Simulation summary

Within r2SCAN meta-GGA, Ba2TiOS3 (No. 71) (using the Ba2HfOS3 cell parameters) (remark: doubtful: two programs disagree under PBEsol; without LO-TO splitting) is found to have a top zone-centre optical mode of 358 cm⁻¹.
In the lab, BaAl2Te4 (P4/nbm) shows a volume of 34.77 Å³/atom (diffraction). Within PET-OMAD-S (machine-learned potential), BaAl2Te4 (I422) is found to have a V/N of 34.0 Å³/atom.
Within DFT (PBEsol), Ni2AuCu3 (No. 123) is found to have a ΔEf of 0.04 eV atom⁻¹.
Cu2ZrBi2 (No. 164) was studied in SOGGA11 (remark: doubtful: it relaxed to a cell whose proportions differ from the given one's by over 8%), where its minimum optical phonon frequency ω_min at the Γ point (imaginary modes negative) equals -49.86 cm⁻¹.
AuSnSb (No. 198) was studied in DFT (PBEsol), where its B0 equals 83 GPa.
Within DFT (PBEsol), HfSiC2 (No. 160) (remark: doubtful: the cell is unstable against strain in DFT) is found to have an elastic stiffness coefficient c11 of 295.5 GPa, an elastic stiffness coefficient c12 of 98.86 GPa, an elastic stiffness coefficient c13 of 101.4 GPa, an elastic stiffness coefficient c33 of 376.6 GPa and an elastic stiffness coefficient c44 of -12.22 GPa.
Within DFT (PBEsol), Ta2ZnAl (I4/mmm) is found to have a V/N of 16.0 Å³/atom.
Within DFT (PBEsol), VZr2S3Se3 (No. 156) (remark: doubtful: it includes the strain energy of another functional's geometry) is found to have a ΔEf of -1.25 eV atom⁻¹.
Within HSE06 hybrid DFT, Mg2LaPd2 (Fmmm) is found to have a calculated VBM–CBM gap of 0.00 eV.
Li4ZrS4 (No. 121) was studied in DFT (PBEsol), where its minimum optical phonon frequency ω_min at the Γ point (imaginary modes negative) equals 112.8 cm⁻¹.
Within MACE-MPA-0 (machine-learned potential), Ti4Al3 (No. 191) ([1-100], [0001] shear strain component = +1.5%) is found to have an elastic strain energy of 0.617 meV atom⁻¹ and a τ of 0.822 GPa.
Within PET-MAD-S 1.6 (machine-learned potential), Ba4Po3S (Pm-3m) is found to have a ΔEf of -1.97 eV atom⁻¹.
Experiment gives unstrained PbTiO3 (P4mm) a volume of 12.63 Å³/atom (diffraction). Within r2SCAN meta-GGA, tetragonal lead titanium oxide (biaxially strained by -1% in the (110) plane) is found to have a V/N of 13.0 Å³/atom.
Within optB88-vdW, ordered PtSe1.2Te0.8 (No. 156) (at p = 2 GPa) is found to have a calculated VBM–CBM gap of 0.00 eV.
Zr2B (No. 160) was studied in r2SCAN meta-GGA, where its minimum optical phonon frequency ω_min at the Γ point (imaginary modes negative) equals 40.45 cm⁻¹.
Within r2SCAN meta-GGA, AcKSe2 (No. 166) (biaxially strained by -1% in the (0001) plane) is found to have a V/N of 34.3 Å³/atom.
Within HSE06 hybrid DFT, CoPt8 (No. 139) (biaxially strained by +0.75% in the (001) plane) is found to have a V/N of 15.0 Å³/atom.
Ti2TaMo3 (Cmmm) was studied in PET-OMAD-S (machine-learned potential), where its V/N equals 15.7 Å³/atom.
Within TASK, LiHfNO (No. 187) is found to have an electron effective mass of 0.53 m₀.
Within DFT (PBEsol), In3GaSb2As2 (No. 8) is found to have a V/N of 29.7 Å³/atom.
Within HSE06 hybrid DFT, Rb2NaCaF6 (No. 225) (at p = 6 GPa) is found to have a V/N of 15.7 Å³/atom.
Within r2SCAN meta-GGA, indium(I) selenide (No. 166) (using the In2S cell parameters) is found to have a mean distance to the closest neighbouring atom of 2.868 angstrom and a mean distance between the selenium site and the 6 closest atoms of 2.888 angstrom.
Within HSE06 hybrid DFT, IrCuAl2 (No. 187) (remark: without LO-TO splitting) is found to have a top zone-centre optical mode of 342 cm⁻¹.
Measurements on MoCo3 (P63/mmc) find a volume of 11.69 Å³/atom (diffraction). MoCo3 (No. 221) was studied in DFT (PBEsol), where its V/N equals 11.1 Å³/atom.